Calculated properties

[PBEsol] Sn3HfO8 (No. 47): ΔEf = -2.01 eV per atom
[PBE] SnNi4V4Si3 (No. 215), uniaxial strain ∥ [111]: -2.4%, transverse dimensions constant: max. atomic spin moment ms = 1.162 μ_B, elastic strain energy = 7.107 meV atom⁻¹, uniaxial stress (+ tensile, − compressive) = -6.508 GPa
[LDA] Ni2Hf3Si3 (No. 63), ε_biax = +0.5% in the (001) plane: electronic density of states near the Fermi level (within about 0.4 eV) = 0.479 states/eV per atom
[PBEsol] NiPtIr2Si4 (No. 6): unit-cell parameter a = 5.314 Å, b lattice parameter = 3.498 Å, lattice parameter c = 5.982 Å, mass per unit volume = 11.21 g cm⁻³, mean nearest-neighbor separation = 2.379 Å, β (conventional cell) = 90.39 °
[r²SCAN] Sn6Cr2Mo (No. 21) (remark: not the ground state; doubtful: it includes the strain energy of another functional's geometry): ΔEf = 0.30 eV per atom
[PBEsol] GaSb2P3 (I-4m2): lowest zone-centre optic mode frequency (negative when imaginary) = -39.34 cm-1
[PBEsol] In2TeSe, 2D form, in-plane strain: -1.5%, biaxial (remark: doubtful): IP = 5.40 eV
[r²SCAN] YPdAlO4 (I4mm) (remark: doubtful): electronic density of states near the Fermi level (within about 0.2 eV) = 0.070 states/eV per atom
[r²SCAN] CuInRb2Cl6 (No. 225), ε_biax = -1.2% in the (001) plane: elastic strain energy = 0.933 meV atom⁻¹, mean in-plane stress (negative in compression) = -0.519 GPa
[B3LYP] ScCuCs2Cl6 (No. 164), ε_biax = -1.5% in the (11-20) plane: calculated direct band gap = 3.799 eV
[PBE] TiZrGe2 (No. 59): ΔEf = -0.54 eV per atom
[r²SCAN] ferrous selenide, 2D form, uniaxial strain εxx = +2%, x ∥ shortest lattice vector (remark: doubtful): electronic density of states near the Fermi level (within about 0.2 eV) = 0.653 states/eV per atom
[PBE] Co2MgO3 (No. 156) (remark: not the ground state; doubtful): B0 = 121 GPa
[MACE-MPA-0 (machine-learned potential)] CoAgSn2 (P-3m1): G_VRH = 32.90 GPa, Hill-averaged Young's modulus = 86.18 GPa, C11 = 112.2 GPa, C12 = 55.13 GPa, C13 = 51.84 GPa, C33 = 139.5 GPa
[PBE+SOC] MoTaTe4, 2D form: electronic density of states near the Fermi level (within about 0.2 eV) = 0.681 states/eV per atom
[rSCAN] TaHf2GeO8 (No. 25): electronic density of states near the Fermi level (within about 0.4 eV) = 0.171 states/eV per atom
[HSE06@PBE] Cs3BrI2 (No. 12), +3% biaxial (010) strain at constant perpendicular cell length: calculated energy gap = 4.68 eV
[LDA] Hf2GeSiO8 (No. 35) (remark: doubtful: it includes the strain energy of another functional's geometry): ΔEf = -3.13 eV per atom
[optB86b-vdW] NiFe7B4 (No. 38), at 2.5 GPa: electronic density of states near the Fermi level (within about 0.4 eV) = 0.812 states/eV per atom, spin polarization near EF = -16.98 %, max. atomic spin moment ms = 1.987 μ_B
[revPBE] GaNaK2P2 (No. 72), uniaxial strain ∥ [010]: +3%, transverse dimensions constant (remark: doubtful): directionally averaged hole effective mass (harmonic mean) = 1.877 mₑ
[PET-OMat-S (machine-learned potential)] YRe2SiC (Cmcm): atomic volume = 15.7 Å³ per atom
[SevenNet-0 (machine-learned potential)] Sc2GaAl2P5 (Imm2): ΔEf = -0.71 eV per atom
[HSE06] ZrHf3O8 (No. 38), at the lattice parameters of Hf3TiO8: calculated direct band gap = 6.278 eV
[r²SCAN] BiNa3O4 (No. 121) (remark: doubtful): directionally averaged hole effective mass (harmonic mean) = 1.983 mₑ
[optB88-vdW] NaNbSe2 (P63/mmc): C33 = 111.1 GPa, C44 = 41.80 GPa
[r²SCAN] SnSi2Ge3 (No. 119): average electron effective mass = 0.22 mₑ
[PBE] tungstic oxide (No. 63), ε_biax = +2.4% in the (010) plane: maximum distance from O to its first-shell neighbors = 1.947 Å, perpendicular strain ε⊥ along the (010) normal = -2.150 %
[LDA] Ga3P2As (No. 156): unit-cell parameter a = 3.861 Å, lattice parameter c = 9.460 Å, mass per unit volume = 4.704 g cm⁻³, mean nearest-neighbor separation = 2.347 Å, shortest As nearest-neighbour distance = 2.388 Å, maximum distance from As to its first-shell neighbors = 2.421 Å
[r²SCAN] Mg4SnGeSi2N8 (P1): average electron effective mass = 0.31 mₑ
[PW91] Si3C2Ge (No. 156): electronic density of states near the Fermi level (within about 0.2 eV) = 0.206 states/eV per atom
[PBE+D3] zinc-blende boron phosphide (No. 216): G_VRH = 166.4 GPa, Hill-averaged Young's modulus = 374.3 GPa, C11 = 347.2 GPa, C12 = 75.80 GPa, C44 = 190.7 GPa; vs observed: shear modulus = 157 GPa (polycrystal, derived from nanoindentation modulus and X-ray bulk modulus), Young's modulus = 362 GPa (polycrystal, nanoindentation), C11 = 354 GPa (single crystal, picosecond interferometry at room temperature), C12 = 83 GPa (single crystal, picosecond interferometry at room temperature), C44 = 160 GPa (zincblende, 298 K, Brillouin scattering)
[PET-OMat-S (machine-learned potential)] VNbTa2Si2 (Amm2), at 6 GPa: atomic volume = 15.4 Å³ per atom